- KSb in P21/c: HSE06 volume 39 Å³/atom; vs measured: volume 37.39 Å³/atom (diffraction)
- Fe3Al2Si3O12 in Ia-3d: vdW-DF3-opt2 volume 10 Å³/atom; vs measured: volume 9.57 Å³/atom (293 K, diffraction)
- orthorhombic CsYZnSe3 in Cmcm: PBE0 volume 31 Å³/atom; vs measured: volume 29.82 Å³/atom (153 K, diffraction)
- tetragonal LaB4 in P4/mbm: PBE volume 11 Å³/atom; vs measured: volume 11.21 Å³/atom (diffraction)
- rhombohedral KAl3(SO4)2(OH)6 in R-3m: BLYP volume 10 Å³/atom; vs measured: volume 9.32 Å³/atom (diffraction)
- rhombohedral CsGeI3 in R3m: r2SCANh volume 45 Å³/atom; vs measured: volume 42.79 Å³/atom (293 K, diffraction)
- β-K2SO4-type Ba2SiO4: MACE-MPA-0 (a learned potential that was trained on PBE), at its own relaxed structure and not DFT's volume 17 Å³/atom; vs measured: volume 15.84 Å³/atom (diffraction)
- jalpaite Ag3CuS2: r2SCANh volume 19 Å³/atom; vs measured: volume 18.41 Å³/atom (diffraction)
- Heusler Ni2VSn: PBE volume 14 Å³/atom; vs measured: volume 13.74 Å³/atom (diffraction)
- monoclinic Tl2BiP2S7 in C2/c: BLYP (remark: it relaxed far from the starting structure) volume 33 Å³/atom; vs measured: volume 25.30 Å³/atom (175 K, diffraction)
- cubic KI in Fm-3m: r2SCAN-L volume 44 Å³/atom; vs measured: volume 44.09 Å³/atom (diffraction)
- cubic BN in F-43m: revPBE+D3 volume 6 Å³/atom; vs measured: volume 5.91 Å³/atom (diffraction)
- Na2SrGeS4 in R3c: PBE0 volume 24 Å³/atom; vs measured: volume 23.15 Å³/atom (296 K, diffraction)
- calciotantite (CaTa4O11): LDA volume 13 Å³/atom; vs measured: volume 12.84 Å³/atom (diffraction)
- kamiokite (Fe2Mo3O8): r2SCANh volume 11 Å³/atom; vs measured: volume 11.16 Å³/atom (diffraction)
- Pd2Ga in Pnma: OFR2 volume 14 Å³/atom; vs measured: volume 14.43 Å³/atom (295 K, diffraction)
- orthorhombic K2PdSe10 in Pbam: r2SCAN0 volume 30 Å³/atom
- monoclinic WCl4 in C2/m: PBE0 volume 29 Å³/atom
- half-Heusler HfPdSn: PBE volume 21 Å³/atom; vs measured: volume 20.83 Å³/atom (diffraction)
- BaTi4O9 in Pmmn: r2SCAN volume 12 Å³/atom
- TiMn2 in P63/mmc: r2SCAN+D3 volume 14 Å³/atom; vs measured: volume 13.38 Å³/atom (diffraction)
- monoclinic NaAsS2 in P21/c: PBEsol volume 23 Å³/atom; vs measured: volume 23.00 Å³/atom (diffraction)
- B2 GdRh: rev-vdW-DF2 volume 20 Å³/atom; vs measured: volume 20.27 Å³/atom (diffraction)
- orthorhombic CaGa2O4 in Pna21: revPBE+D3 volume 13 Å³/atom; vs measured: volume 12.69 Å³/atom (diffraction)